Calculated properties

* rhombohedral AgGa₂Pr (space group R-3m, rhombohedral): r²SCAN (remark: 4f levels left out) theoretical band gap E_g 0.0 eV
* orthorhombic Ba₃Lu₂O₆ (space group Cmce, orthorhombic): r²SCAN bulk modulus K 95 GPa
* monoclinic B₂₆N₂₇Rh (space group Cm, monoclinic): r²SCAN+rVV10 formation enthalpy -1.3 eV per atom
* rhombohedral Bi₂Te₃: HSE theoretical smallest direct gap 0.66 eV; vs experiment: smallest direct gap 0.18 eV
* rhombohedral CdSeTeZn (space group R3m, rhombohedral): HSE theoretical smallest direct gap 1.65 eV, theoretical electronic band gap E_g with SOC included 1.38 eV
* orthorhombic BiNO₄ (space group Aem2, orthorhombic): r²SCAN+D4 density ρ 5.99 g/cm³, ΔE vs. competing phases 39 meV per atom; vs experiment: BiNO4 (phase not stated): density 4.93 g/cm³ (298 K)
* orthorhombic BaCuDyTe₃ (space group Cmcm, orthorhombic): HSE (remark: 4f levels left out) theoretical smallest direct gap 1.46 eV
* V3GaO (space group Cmcm), (130) surface: r²SCAN work function φ 4.0 eV
* orthorhombic O₅SSb₂ (space group Aem2, orthorhombic): r²SCAN+rVV10 theoretical band gap E_g 3.1 eV
* rhombohedral As₂CsCu₃K₂ (space group R-3m, rhombohedral): r²SCAN formation enthalpy -0.4 eV per atom
* half-Heusler ScNiSb (space group F-43m), (110) surface, no spin: r²SCAN VBM depth below vacuum 3.9 eV
* La3Cu4Ge4 (space group Immm), (121) surface: r²SCAN work function φ 3.5 eV
* triclinic Ir₆Ni₅ (space group P-1, triclinic): r²SCAN (remark: the magnetic order is undecided) maximum local moment m_max 0.60 μ_B, spontaneous magnetization 0.23 T, absolute DOS spin polarization at E_F 14 %, min(E_non-FM) − E_FM 2 meV per magnetic atom
* Na2CuP (space group Cmcm): DD-r²SCANH with spin-orbit coupling theoretical band gap E_g 1.4 eV
* Pt2CrTaO8 (space group Immm), neutral O vacancy, O-rich: r²SCAN+U energy of formation 3.0 eV
* tetragonal AsBaBiZn (space group I4/mmm, tetragonal), hydrogen interstitial: r²SCAN+rVV10 interstitial hydrogen binding energy -0.68 eV, lattice volume expansion due to a single hydrogen interstitial 5.0 Å^3, difference in total cell magnetic moment (with minus without one interstitial H atom) 0.00 μ_B
* triclinic AgHg₈Se₁₂Zn₃ (space group P1, triclinic): r²SCAN+rVV10 bulk modulus K 57 GPa
* cubic BaO₃Th(100) surface (space group Pm-3m, cubic): r²SCAN (remark: perhaps lowered by a distortion) surface energy per unit area 0.7 J/m^2
* monoclinic LiO₆PrSrTe (space group Cm, monoclinic): r²SCAN (remark: 4f moments left out) total magnetic moment per atom 0.0 μB per atom
* stannite Cu2ZnSiTe4 (space group I-42m), neutral Cu vacancy: r²SCAN change in net magnetic moment per vacancy 0.00 μ_B
* gamma′-GaSe: HSE theoretical smallest direct gap 1.70 eV, theoretical electronic band gap E_g with SOC included 1.67 eV; vs experiment: GaSe (2H epsilon layered hexagonal, P-6m2): smallest direct gap 2.02 eV (300 K, optical absorption); GaSe (layered): band gap 2.05 eV
* orthorhombic Ho₄O₄S₃(100) surface (space group Amm2, orthorhombic): r²SCAN+rVV10 (remark: a learned potential puts a cut that couldn't be used 0.09 J/m² lower; 4f levels left out) χ (semilocal DFT) 2.94 eV, ionization energy (IE) calculated with a semilocal XC functional 5.28 eV
* orthorhombic O₆PbSnTi₂ (space group Amm2, orthorhombic): HSE theoretical band gap E_g 2.5 eV
* monoclinic Hf₄N₅(201) surface (space group C2/m, monoclinic): the study of adsorption in HSE06+D4 (starting from r²SCAN's structures) E_ads(H) from HSE06+D4 -0.404 eV